First-principles data

Fe4TiMg (space group F-43m, cubic)
functional: DFT-LDA
remark: doubtful
net spin moment: 0.91 μB per atom

NiCu2SiO4 (space group P2/m, monoclinic)
functional: HSE06 hybrid DFT
net spin moment: 0.25 μB per atom

SnVS2Se2 (space group Pm, monoclinic), at 6 GPa
functional: rVV10
net spin moment: 0.12 μB per atom

SnMnLi2Se4 (space group I-4, tetragonal), +3% biaxial strain in the (001) plane
functional: r2SCAN meta-GGA
net spin moment: 0.00 μB per atom

AlRuSr2O6 (space group Fm-3m, cubic), +1% biaxial strain in the (001) plane
functional: HSE12s
remark: not the ground state
net spin moment: 0.30 μB per atom

V2Se5 (space group C2/c, monoclinic)
functional: DFT (PBEsol)
net spin moment: 0.21 μB per atom

NiCo3 (space group Pm-3m, cubic), at 3 GPa
functional: DFT-LDA
net spin moment: 1.32 μB per atom

Cd2CuAs2O8 (space group P-1, triclinic)
functional: HSE06 hybrid DFT
net spin moment: 0.08 μB per atom

Rh2Cr (space group Immm, orthorhombic), on the lattice of MoRh2
functional: r2SCAN meta-GGA
remark: doubtful
net spin moment: 0.65 μB per atom

Fe4RuHf (space group F-43m, cubic)
functional: WC
net spin moment: 1.71 μB per atom

SnCoMn2 (space group F-43m, cubic), -1% biaxial strain in the (111) plane
functional: WC
remark: doubtful: the run may have ended in a false, metastable or unconverged electronic or spin state
net spin moment: 1.87 μB per atom
lab value: unstrained SnCoMn2 (F-43m): saturation moment per atom = 0.745 μB (polycrystal, 5 K, SQUID)

AlCo2Ti (space group Fm-3m, cubic), on the lattice of TiAg2Al
functional: WC
net spin moment: 0.28 μB per atom
lab value: unstrained AlCo2Ti (L2_1, Fm-3m): saturation moment per atom = 0.177 μB

Pt9NiMn2 (space group P-3m1, trigonal), +2.4% biaxial strain in the (0001) plane
functional: WC
net spin moment: 0.78 μB per atom

manganese monogermanide (space group P213, cubic), at 5 GPa
functional: DFT (PBEsol)
net spin moment: 0.51 μB per atom
lab value: MnGe (cubic B20 (FeSi type), P213) at ambient pressure: saturation moment per atom = 1 μB (ceramic, high-field magnetisation)

SnZnNiCo (space group F-43m, cubic)
functional: PBEsol+SOC
net spin moment: 0.13 μB per atom

Zr2TiMnAl3 (space group P6mm)
functional: r2SCAN meta-GGA
remark: doubtful
net spin moment: 0.30 μB per atom

FeVSb (space group P63/mmc, hexagonal), +1.5% uniaxial strain along [1-100]
functional: PBEsol+SOC
remark: doubtful
net spin moment: 0.16 μB per atom

CaNi4O8 (space group R-3m), +0.5% biaxial strain in the (0001) plane
functional: HSE06 hybrid DFT
net spin moment: 0.15 μB per atom

AlTiH6 (space group R-3, rhombohedral), on the lattice of CrAlH6
functional: r2SCAN meta-GGA
net spin moment: 0.12 μB per atom

InCo2Cr (space group Fm-3m, cubic), on the lattice of TiCo2In
functional: DFT-LDA
net spin moment: 0.78 μB per atom
lab value: unstrained InCo2Cr (L2_1, Fm-3m): saturation moment per atom = 0.295 μB (5 K)

D019 WCo3 (space group P63/mmc), -3% uniaxial strain along [0001]
functional: r2SCAN meta-GGA
net spin moment: 0.29 μB per atom

NiFe7 (space group R-3m, rhombohedral)
functional: r2SCAN meta-GGA
net spin moment: 2.47 μB per atom

TaFeF6 (space group Fm-3m, cubic), -1% uniaxial strain along [001]
functional: r2SCAN+rVV10
net spin moment: 0.38 μB per atom

L12 PtMn3, +1.2% uniaxial strain along [110]
functional: mBEEF
net spin moment: 3.17 μB per atom

FeCo (space group Amm2)
functional: TASK
net spin moment: 2.19 μB per atom
lab value: Fe0.5Co0.5 (Pm-3m): saturation moment per atom = 2.42 μB (magnetization)

PtNi3 (space group R-3m), +3% shear strain between [1-100] and [0001]
functional: HISS
remark: doubtful: the cell isn't fully relaxed
net spin moment: 0.83 μB per atom
lab value: unstrained Ni0.75Pt0.25 (alloy): saturation moment per atom = 0.44 μB

Ni2FeMgC (space group P4/mmm, tetragonal), -0.5% uniaxial strain along [100]
functional: DFT (PBEsol)
net spin moment: 0.02 μB per atom

1T-VTe2 (space group P-3m1)
functional: HSE06+D3(BJ)
net spin moment: 0.48 μB per atom

L10 PtCo, -2.4% uniaxial strain along [110]
functional: r2SCAN+SOC
net spin moment: 1.22 μB per atom
lab value: unstrained PtCo (P4/mmm): net moment = 1.2 μB/atom

NiIr2 (space group P-3m1, trigonal), +2% uniaxial strain along [11-20], other dimensions held
functional: r2SCAN+rVV10
net spin moment: 0.20 μB per atom

FeMn3Co4 (space group Im-3m, cubic)
functional: r2SCAN meta-GGA
net spin moment: 2.14 μB per atom

SnCrO2 (space group P63/mmc, hexagonal)
functional: PBEsol+SOC
net spin moment: 0.74 μB per atom